| compound | symmetry | system | functional | remark | maximum zone-center phonon frequency (no LO-TO splitting) [cm⁻¹] | expt. |
|---|---|---|---|---|---|---|
| lanthanum yttrium lutetium oxide La2YLuO6 | Pm | - | MACE-MPA-0 (machine-learned potential) | without LO-TO splitting | 507 | - |
| TiSiC2 | P3m1 | ε_biax = -2% in the (0001) plane | LDA | without LO-TO splitting | 749 | - |
| cubic BaTiO3 | - | under uniaxial strain of -0.5% in the [110] direction | PBEsol | without LO-TO splitting | 472 | unstrained BaTiO3 (P4mm): highest zone-centre phonon = 515 cm⁻¹ (single crystal, Raman) |
| SnGeO4 | I4_1md | - | PBE | without LO-TO splitting | 768 | - |
| niobium sulfide NbS2 | - | two-dimensional structure | PBE | without LO-TO splitting | 375 | - |
| sodium strontium indium phosphide NaSrIn3P4 | P-43m | - | MACE-MPA-0+D3(BJ) (machine-learned potential) | without LO-TO splitting | 367 | - |
| tungsten molybdenum selenide WMo3Se8 | P-6m2 | shear strain of +1.5% between the [0001] and [11-20] directions | r2SCAN+D3(BJ) | without LO-TO splitting | 357 | - |
| GaBP2 | R3m | -0.8% biaxial strain in the (0001) plane | PET-OMat-S (machine-learned potential) | without LO-TO splitting | 709 | - |
| aluminum niobium carbide AlNbC2 | P6_3mc | - | PBEsol | doubtful; without LO-TO splitting | 777 | - |
| Ti-W-Pt-Al compound TiWPtAl | P4mm | - | SevenNet-l3i5 (machine-learned potential) | without LO-TO splitting | 327 | - |
| Mg2STe | P3m1 | - | PET-OMAD-S (machine-learned potential) | without LO-TO splitting | 338 | - |
| MnFe2Pd3 | P4/mmm | - | PET-OMat-S (machine-learned potential) | without LO-TO splitting | 232 | - |
| hafnium zirconium niobium nitride Hf2ZrNbN4 | P-6m2 | - | PET-MAD-S 1.6 (machine-learned potential) | without LO-TO splitting | 660 | - |
| In2AlNAs2 | P3m1 | - | MACE-MPA-0 (machine-learned potential) | without LO-TO splitting | 494 | - |
| wurtzite ZnO | - | under uniaxial strain of +1.6% in the [1-100] direction | PBE | without LO-TO splitting | 504 | unstrained ZnO (P63mc): highest zone-centre phonon = 551.7 cm⁻¹ (single crystal, 10 K, inelastic neutron scattering) |
| Ta2NbN3 | P-6 | - | PET-OMat-S (machine-learned potential) | without LO-TO splitting | 650 | - |
| rock-salt SnTe | Fm-3m | ε_biax = -1% in the (001) plane | MACE-MPA-0 (machine-learned potential) | without LO-TO splitting | 36 | unstrained SnTe (rock salt, Fm-3m): zone-centre TO phonon = 3.2 meV (4 K) |
| cesium platinum carbide Cs2PtC2 | P-3m1 | - | CHGNet 0.3.0 (machine-learned potential) | without LO-TO splitting | 1697 | highest zone-centre phonon = 1835 cm⁻¹ (powder, Raman) |
| CdZnSSe | Pmm2 | +2% biaxial strain in the (010) plane | PBE | without LO-TO splitting | 247 | - |
| zinc-blende SiGe | - | ε_biax = -0.5% in the (001) plane | LDA | without LO-TO splitting | 415 | Si0.5Ge0.5 (diamond-type random alloy, Fd-3m): highest zone-centre phonon = 490 cm⁻¹ (film, 300 K, Raman scattering) |
| calcium gold arsenide Ca2AuAs | Fm-3m | ε_biax = +1.5% in the (110) plane | PBEsol | without LO-TO splitting | 196 | - |
| Sn2SSe | R-3m | -1.5% biaxial (11-20) strain at constant perpendicular cell length | PBE | without LO-TO splitting | 189 | - |
| lithium titanium tungsten oxide Li2TiWO6 | P4/mmm | - | SevenNet-0 (machine-learned potential) | without LO-TO splitting | 842 | - |
| Y-V-Co-Ag compound YVCoAg | Amm2 | - | SevenNet-0 (machine-learned potential) | without LO-TO splitting | 250 | - |